## LiCaMg (Imma), wavelength: 350, thickness: 10
DFT-PBEsol results
minimum ħω_p over polarizations: 4.80 eV
ratio of the two largest principal plasma energies (smaller/larger): 0.89
reflectance R at λ = 350 nm: 50 %
plasmonic FOM (−Re ε/Im ε) at 350 nm: 0.84
CIE 1976 lightness (L*): 92
CIELAB a*: -1

## Sc3PdC4 (Immm)
DFT-r2SCAN results
D$_{calc}$: 5.11 g/cm³
formation energy with respect to competing phases: 73 meV per atom
E$_{coh}$ per atom: 6.33 eV/atom
density of states at the Fermi level: 0.25 per eV per atom

## LaAu$_5$ (P6/mmm)
r²SCAN+rVV10 results
formation enthalpy: -0.47 eV/atom

## Ba2OTe (P4/nmm), gap: HSE06, wavelength: 589, thickness: 500
an independent-particle absorption spectrum with spin-orbit coupling (r²SCAN, with HSE06's shift) results
calculated SOC-included offset of the absorption edge above E$_g$: 0.22 eV
refractive index at 589 nm including spin-orbit coupling: 2.34
double refraction at a wavelength of 589 nm with spin-orbit effects included: 0.098

## wurtzite-stannite Cu$_2$CdGeS$_4$ (Pmn2$_1$)
r²SCAN+rVV10 results
net magnetic moment μ: 0.00 Bohr magnetons per atom

## WO$_3$ (Fd$\bar{3}$m)
r²SCAN+rVV10 results
formation enthalpy: -2.26 eV/atom
observed: WO3 (P21/c): formation enthalpy -842.9 kJ/mol

## Na$_2$B$_2$Se$_7$ (C2/c)
r²SCAN, of the electrons alone, at long wavelengths results
birefringence magnitude: 0.601
optical index n: 2.388

## wurtzite CdTe (P63mc)
DFT-r2SCAN results
static ε$_r$: 10.4
observed: CdTe (zincblende, F-43m): static permittivity 10.2 (300 K)

## NaSrP (P4/nmm)
DFT-r2SCAN results
net magnetic moment μ: 0.00 Bohr magnetons per atom

## NaCdAs (Pnma)
r²SCAN+rVV10 results
D$_{calc}$: 5.23 g/cm³
formation energy with respect to competing phases: -111 meV per atom
E$_{coh}$ per atom: 2.34 eV/atom

## KBa$_2$Au$_3$ (P$\bar{3}$m1)
r²SCAN, for the best-conducting or the mean polarisation results
ħω_p of the lowest plasmon (most conductive polarisation or polarisation average): 9.27 eV

## pyrite-type OsO$_2$
DFT-r2SCAN results
net magnetic moment μ: 0.00 Bohr magnetons per atom

## MgInCl$_3$ (R3m)
r²SCAN+rVV10 results
D$_{calc}$: 3.37 g/cm³
formation energy with respect to competing phases: 24 meV per atom
E$_{coh}$ per atom: 3.40 eV/atom

## GaGe$_3$As (R$\bar{3}$m)
r²SCAN+D4 results
formation enthalpy: -0.13 eV/atom

## Li$_7$Hg (Pm$\bar{3}$)
DFT-PBEsol results
net magnetic moment μ: 0.00 Bohr magnetons per atom

## LiTe$_3$ (R$\bar{3}$m)
optB86b-vdW results
D$_{calc}$: 5.85 g/cm³
formation energy with respect to competing phases: 188 meV per atom
density of states at the Fermi level: 0.83 per eV per atom
observed: LiTe3 (trigonal, P-3c1): density 5.53 g/cm³ (X-ray density)